DFT results

Compound & Space group & Functional & Remark & Enthalpy of formation [eV atom⁻¹] & observed \\
\hline
Ca8LiPd3 & P422 & HSE06 & - & -0.42 & - \\
AlGaPt$_2$Sr & I-4m2, No. 119 & MS0 & - & -0.95 & - \\
YCaSeS & R3m, No. 160 & HSE06 & - & -2.15 & - \\
NbTa$_2$TiC$_2$ & Pm, No. 6 & MACE-MPA-0 (machine-learned potential) & - & -0.63 & - \\
PdRh$_2$Co & I-4m2, No. 119 & r2SCAN & - & 0.06 & - \\
InBiS$_3$ & Cmc2$_1$, No. 36 & PBEsol+D3(BJ) & - & -0.55 & - \\
ferroelectric TaLiO$_3$ & - & r2SCAN+D3(BJ)-ATM & - & -2.97 & formation enthalpy -1416 kJ/mol, or -2.935 eV/atom (rhombohedral, powder, 298 K, oxide melt solution calorimetry with thermochemical cycle) \\
Na2MgSbH & P4/mmm & PET-MAD-S 1.6 (machine-learned potential) & - & -0.40 & - \\
WZnO$_4$ & I4$_1$/a, No. 88 & LDA & - & -2.17 & WZnO4 (P2/c): formation enthalpy -293 kcal/mol (298 K) \\
Ga$_3$AlN$_2$As$_2$ & P3m1, No. 156 & LDA & - & -0.34 & - \\
PtSrBaBr & P2$_1$/m, No. 11 & OFR2 & doubtful: it includes the strain energy of another functional's geometry & -1.39 & - \\
Ru$_2$NbTi & P4/mmm, No. 123 & HSE06 & - & -0.66 & - \\